Calculated properties

With LDA, we obtain for tetragonal ordered Hf0.5Ti0.5N (space group P4/mmm, no. 123) an incompressibility of 303 GPa.

With r²SCAN, we obtain for monoclinic CdZn5Mg2O8 (space group Pm, no. 6) a mass density of 5.174 g/cc, a ⟨dNN⟩ of 1.977 Å, a lattice constant a of 5.668 Å, a b of 3.261 Å, a c lattice constant of 10.86 Å and a cell angle beta (conventional cell) of 100.0 degrees.

Calculations on Nb2W2S5Te3 (space group Cm) with PBE+D3(BJ) (remark: doubtful) yield an electronic DOS in a window of about ±0.4 eV centered on the Fermi energy of 0.469 states/eV per atom.

With PBE, we obtain for ScTaO4 (space group I41md) (remark: doubtful: it includes the strain energy of another functional's geometry) an enthalpy of formation of -3.2 eV per atom.

Calculations on the (10-10) hexagonal titanium surface (space group P6/mmm, no. 191) (9.0 Å thick film) with RPBE yield a surface energy of 1.9 J m⁻². In the lab, Ti (P63/mmc) shows a mean surface energy of 1.7 J/m².

Calculations on tetragonal BiSn2Sr4SbP4 (space group I4mm, no. 107) with revPBE yield an atomic volume of 30 Å³/atom.

Calculations on an Al_Ru⁰ center in B2 ruthenium aluminide (space group Pm-3m, no. 221) (32-atom simulation cell) with r²SCAN yield an electronic DOS in a window of about ±0.4 eV centered on the Fermi energy of 0.590 states/eV per atom.

With rev-vdW-DF2, we obtain for the (11-20) rhombohedral ordered Sc0.75Al0.25N surface (space group R-3m, no. 166) (6.2 Å thick film) an E_vac − E_CBM of 2.8 eV.

Calculations on the (010) orthorhombic tantalum pentoxide surface (space group Cmmm, no. 65) (19.7 Å thick film) with WC yield an E_vac − E_CBM of 4.8 eV. As measured, Ta2O5 (phase not stated) has an electron affinity of 3.3 eV.

With LDA, we obtain for Sc4Zr3O12 (space group R-3) a directionally averaged hole effective mass (harmonic mean) of 1.415 m_e.

With PBE, we obtain for Al4P3N (space group P-43m) an atomic volume of 18 Å³/atom.

With LDA, we obtain for the (110) 3C-silicon carbide surface (film thickness: 10.8 Å, termination: H) an E_vac − E_CBM of 3.5 eV.

With PBE, we obtain for trigonal Pb3STe2 (space group P-3m1, no. 164) a computed direct band gap of 0.738 eV.

With PBEsol+U, we obtain for tetragonal Zr2TiHfSr4O12 (space group P4/m, no. 83) an atomic volume of 13 Å³/atom.

With PBE, we obtain for the (100) wurtzite-derived magnesium germanium nitride surface (5.5 Å thick film) an ionization potential (IP) of 4.9 eV.

Calculations on the (11-20) rhombohedral NaSbTe2 surface (space group R-3m, no. 166) (8.7 Å thick film) with LDA (remark: doubtful: it includes the strain energy of another functional's geometry) yield a surface energy of 0.4 J m⁻².

With PBE, we obtain for Sb substituting for Si (next to 2 Ni, 4 Pt and 2 Si) in Pt3NiSi4 (space group Pm) (25% Sb) an electronic DOS in a window of about ±0.4 eV centered on the Fermi energy of 0.320 states/eV per atom.

Calculations on the (001) orthorhombic calcium iodide surface (space group Pnnm, no. 58) (4.5 Å thick film) with PBEsol yield an E_vac − E_CBM of 2.7 eV.

With r²SCAN, we obtain for trigonal Al3CuPt (space group P3m1, no. 156) (biaxially strained by +2% in the (0001) plane) an electronic DOS in a window of about ±0.4 eV centered on the Fermi energy of 0.210 states/eV per atom.

Calculations on the (100) orthorhombic ordered InTe0.5S0.5 surface (space group Pmn2_1, no. 31) (6.3 Å thick film) with PBEsol yield an ionization potential (IP) of 5.0 eV.

With PBE+D3(BJ), we obtain for a sheet of orthorhombic antimony telluride (space group Pnma, no. 62) (number of layers: 1) a cleaving energy of 0.5 J m⁻².

With PBEsol, we obtain for trigonal Ga3PAsSb (space group P3m1, no. 156) an electronic DOS in a window of about ±0.2 eV centered on the Fermi energy of 0.031 states/eV per atom, a VRH shear modulus G of 38.77 GPa, a Hill Young's modulus EH of 97.07 GPa, an elastic constant C11 of 121.0 GPa, an elastic constant C12 of 39.93 GPa and an elastic constant C13 of 32.09 GPa.

With RPBE, we obtain for the (010) orthorhombic ordered Hf0.5Zr0.5O2 surface (space group Pmmn, no. 59) (5.4 Å thick film) an ionization potential (IP) of 4.7 eV.

With PBEsol, we obtain for V2C (space group P-3m1) an atomic volume of 11 Å³/atom. In the lab, V2C (Pbcn) shows a volume of 10.99 Å³/atom (diffraction).